HSE06@PBE gives KGe3P3 (space group Pmc2_1) a calculated smallest direct gap of 2.056 eV. GGA-PBEsol predicts that Zr4AlN3 (space group P63/mmc) (at 10 GPa) has a density of states within about 0.4 eV of the Fermi level of 0.239 states/eV per atom. PET-OMat-S (machine-learned potential) gives ZrNb3Si2Ge2 (space group Pmm2) (remark: doubtful: it relaxed to a cell whose proportions differ from the given one's by over 8%) a lowest optical phonon at the zone centre (negative if imaginary) of 57.04 cm⁻¹. r²SCAN gives W2CSi (space group R-3m) (pressurized to 3 GPa) a lattice constant a of 2.889 Å, a lattice constant c of 20.68 Å, a density of 13.59 g/cm³, a mean distance to the nearest neighbour of 2.274 Å, a shortest distance from Si to its first shell of neighbours of 2.695 Å and a longest distance from Si to its first shell of neighbours of 2.889 Å. CHGNet 0.3.0+D3(BJ) (machine-learned potential) predicts that Ba3In2O6 (space group I4/mmm) (-1.6% biaxial strain in the (100) plane) has an energy relative to the unstrained cell of 2.466 meV/atom and a mean in-plane stress, positive in tension of -1.617 GPa. r²SCAN predicts that ordered GeHf0.5Ti0.5O3 (space group I4mm) (remark: without LO-TO splitting) has a top optical phonon of 867 cm-1. GGA-PBE gives W2PdNi (space group Pmmm) a density of 15.24 g/cm³, a mean distance to the nearest neighbour of 2.631 Å, a lattice constant a of 2.694 Å, a lattice constant b of 3.980 Å, a lattice constant c of 5.412 Å and a mean distance from the Pd site to its 12 nearest neighbours of 2.762 Å. r²SCAN predicts that WS2 (space group Pa-3) (remark: doubtful: it includes the strain energy of another functional's geometry) has an energy of formation of -0.24 eV/atom. Experiment gives WS2 (hexagonal, P63/mmc) a formation enthalpy of -259.4 kJ/mol (298 K). PET-OMat-S (machine-learned potential) gives ordered Ta0.5Nb0.5N (space group Pmma) (+0.5% uniaxial deformation along [010]) an energy relative to the unstrained cell of 0.335 meV/atom and a uniaxial stress, positive in tension of 2.040 GPa. PBE+D3(BJ) predicts that AsPF10 (space group P-1) has a mean electron mass of 1.55 m_e. r²SCAN gives Cu2In3 (space group C2/m) (pressurized to 2.5 GPa) a longest distance from In to its first shell of neighbours of 2.741 Å and a change in volume of -3.467 %. PBE+D3(BJ) gives ordered Hf0.5Zr0.5S1.5Se0.5 (space group P3m1) a calculated smallest direct gap of 1.234 eV. GFN1-xTB (tight binding) gives moissanite-6H (SiC) (biaxial ε∥ = -1%, (10-10) plane) a calculated smallest direct gap of 2.977 eV. Measurements on unstrained SiC (3C, F-43m) find a smallest direct gap of 5.8 eV (X5v-X1c critical point transition, assigned with band calculation, reflectivity). GGA-PBE gives HfSnSi2O8 (space group Immm) a hole mass (harmonic mean over directions) of 1.607 m_e. GGA-PBEsol gives Zn4GeSiO8 (space group I-4) a calculated band gap of 2.34 eV. SevenNet-0 (machine-learned potential) predicts that cubic BaTiO3 (space group Pm-3m) (started as Pmmm) has an energy of formation of -3.13 eV/atom. Experimentally, BaTiO3 (P4mm) has a formation enthalpy of -1659.8 kJ/mol (298 K). DFT-LDA predicts that NiAs-type TiAs (space group P6_3/mmc) has a volume of 16.6 Å³/atom. r²SCAN gives Hf2Ti2AlN3 (space group P6_3/mmc) (biaxial ε∥ = -1%, (0001) plane) a lattice constant a of 3.070 Å, a lattice constant c of 24.14 Å, a density of 8.792 g/cm³, a mean distance to the nearest neighbour of 2.240 Å, a shortest distance from Hf to its first shell of neighbours of 2.195 Å and a longest distance from Hf to its first shell of neighbours of 2.248 Å. rVV10 gives WTe2 (space group Pa-3) a transverse speed of sound in a polycrystal of 2.152 km/s and an elastic Debye temperature of 242.1 K. When WTe2 (Pmn21) is measured, the Debye temperature is 134 K (from the heat capacity). GGA-PBEsol gives NaBaCeAsO6 (space group F-43m) (biaxial ε∥ = -3%, (001) plane) a lowest optical phonon at the zone centre (negative if imaginary) of -114.2 cm⁻¹, a mean electronic relative permittivity of 4.944 and a long-wavelength refractive index (mean over directions) of 2.223. GGA-PBEsol predicts that rutile CoF2 (remark: not the ground state) has a largest spin moment on one atom of 2.695 μB. As measured, it has an ordered moment of 2.57 μB (rutile, powder, for Co, neutron diffraction). GW (G₀W₀@PBE) gives cubic SrTiO3 (biaxial ε∥ = +2%, (001) plane) a calculated smallest direct gap of 3.457 eV. Experimentally, unstrained SrTiO3 (cubic perovskite, Pm-3m) has a smallest direct gap of 3.75 eV (Γ-Γ). GFN1-xTB (tight binding) predicts that ordered Ge0.4Si0.6C (space group P3m1) (biaxial ε∥ = +1.5%, (0001) plane) has a volume of 12.0 Å³/atom. SevenNet-l3i5 (machine-learned potential) predicts that Cs2FeGaS4 (space group C2) (-3% biaxial strain in the (001) plane) has an energy relative to the unstrained cell of 4.824 meV/atom and a mean in-plane stress, positive in tension of -0.860 GPa. r²SCAN predicts that NbWSe4 (space group P-6m2) (remark: doubtful: it includes the strain energy of another functional's geometry) has an energy of formation of -0.74 eV/atom. GGA-PBE predicts that PbFe2HfO6 (space group R3) (remark: doubtful) has a hole mass (harmonic mean over directions) of 1.772 m_e. DFT-LDA gives WSnSe4 (space group P-6m2) (+1.2% biaxial strain in the (0001) plane) a volume of 21.9 Å³/atom. GGA-PBE gives ordered RbTa0.5Nb0.5O3 (space group P4/mmm) ([110]–[001] shear strain: +5.4%) a calculated band gap of 1.43 eV. r2SCAN+D3(BJ) gives cristobalite-type BPO4 (space group I-4) (+1.5% biaxial strain in the (001) plane) an energy relative to the unstrained cell of 0.494 meV/atom and a mean in-plane stress, positive in tension of 1.344 GPa. PBE+D3(BJ) gives SbI4 (space group Imma) a volume of 38.5 Å³/atom. rVV10 gives Ge2As2Te5 (space group P-3m1) (remark: without LO-TO splitting) a top optical phonon of 176 cm-1. PBE+U predicts that ordered Rb1.5K0.5CrF6 (space group P-4m2) has a net moment of 0.22 μB/atom.